Calculated properties

Compound & Space group & Case & Theory & Remark & Bulk modulus K [GPa] & experiment \\
\hline
ordered HgSe$_{0.8}$Te$_{0.2}$ & I$\bar{4}$m2, tetragonal & - & Stillinger-Weber (force field) & - & 49 & - \\
Cs2PtI6 & Fm-3m & - & MACE-MPA-0+D3(BJ) (machine-learned potential) & - & 11 & - \\
face-centered cubic elemental rubidium & - & - & PBE+D3(BJ) & - & 3 & Rb (Im-3m): bulk modulus = 3.06 GPa \\
rock-salt SnTe & Fm-3m & - & DFT-PBEsol & - & 48 & bulk modulus = 42 GPa (rock-salt) \\
GaAlP2 & R3m & on the lattice of GaAlAs2 & SevenNet-0 (machine-learned potential) & - & 41 & - \\
B2 TiCo & - & - & DFT-PBE & - & 163 & bulk modulus = 154 GPa \\
LiBaH3 & Pm-3m & - & PBE+D4 & - & 39 & - \\
thorium diantimonide (ThSb$_{2}$) & P4/nmm, tetragonal & - & DFT-PBEsol & - & 81 & - \\
Co & Fm-3m & - & SevenNet-l3i5 (machine-learned potential) & - & 100 & bulk modulus = 182 GPa (300 K) \\
ordered Ca$_{0.5}$Sr$_{0.5}$HfO$_{3}$ & P4/mmm, tetragonal & P = 3 GPa & PET-OMat-S (machine-learned potential) & - & 177 & - \\
BaPbF$_{2}$Cl$_{2}$ & R$\bar{3}$m, rhombohedral & - & PET-MAD-S 1.6 (machine-learned potential) & - & 36 & - \\
hcp gold & - & - & BLYP & - & 116 & Au (fcc, Fm-3m): bulk modulus = 166 GPa \\
ordered Cd$_{0.625}$Zn$_{0.375}$S$_{0.875}$Se$_{0.125}$ & R3m, rhombohedral & - & Stillinger-Weber (force field) & - & 72 & - \\
ordered Mg$_{0.25}$Hg$_{0.75}$Se$_{0.5}$Te$_{0.5}$ & P3m1, trigonal & - & PET-OMat-S (machine-learned potential) & - & 37 & - \\
ordered Hf$_{0.75}$Zr$_{0.25}$Se$_{2}$ & Pmm2, orthorhombic & - & SevenNet-0 (machine-learned potential) & - & 96 & - \\
rubidium hexafluorophosphate (RbPF$_{6}$) & R$\bar{3}$, rhombohedral & - & SevenNet-l3i5 (machine-learned potential) & - & 14 & - \\
Ga$_{2}$AlSb$_{3}$ & P3m1, trigonal & - & DFT-r2SCAN & - & 53 & - \\
Zr$_{3}$Si$_{3}$N$_{8}$ & Imm2, orthorhombic & - & PET-OMat-S+D3(BJ) (machine-learned potential) & - & 156 & - \\
RuCo$_{2}$NiSi$_{8}$ & P4/mmm, tetragonal & - & SevenNet-l3i5 (machine-learned potential) & - & 172 & - \\
ThSbS & P4/nmm, tetragonal & - & SevenNet-0 (machine-learned potential) & - & 87 & - \\
ordered InGa$_{0.5}$Al$_{0.5}$S$_{3}$ & P$\bar{6}$m2, hexagonal & - & PBEsol+D3(BJ)-ATM & - & 88 & - \\
Ge$_{3}$N$_{2}$O$_{3}$ & Cmc2$_{1}$, orthorhombic & - & MACE-MPA-0 (machine-learned potential) & - & 145 & - \\
Eu$_{3}$CoO$_{4}$ & Pm$\bar{3}$m, cubic & - & MACE-MPA-0 (machine-learned potential) & - & 98 & - \\
Ag$_{8}$O$_{3}$S & P$\bar{4}$2m, tetragonal & - & MACE-MPA-0 (machine-learned potential) & doubtful: it relaxed to a cell whose proportions differ from the given one's by over 8% & 57 & - \\
YSi$_{2}$TaO$_{8}$ & I$\bar{4}$m2, tetragonal & - & DFT (LDA) & - & 232 & - \\
ordered Cd$_{0.2}$Hg$_{0.8}$S & I$\bar{4}$m2, tetragonal & - & DFT-r2SCAN & - & 59 & - \\
elemental iron (Fe) & Fm$\bar{3}$m, cubic & - & DFT-PBEsol & - & 327 & Fe (Im-3m): bulk modulus = 160 GPa (approximate) \\
Co6GeSi5 & Pmm2 & - & SevenNet-l3i5 (machine-learned potential) & - & 173 & - \\
Ta$_{2}$Nb$_{4}$C$_{3}$ & C2/m, monoclinic & C2/m-type order, 50% pairs of dissimilar atoms & MACE-MPA-0 (machine-learned potential) & - & 252 & - \\
LiMgPtSn & F$\bar{4}$3m, cubic & - & DFT-PBEsol & - & 98 & - \\
A-type yttrium sesquioxide & - & - & DFT-PBE & - & 140 & Y2O3 (C-type cubic bixbyite, Ia-3): bulk modulus = 147 GPa (powder, high-pressure XRD) \\
HfTaCSi & R3m, rhombohedral & - & SevenNet-0 (machine-learned potential) & - & 174 & - \\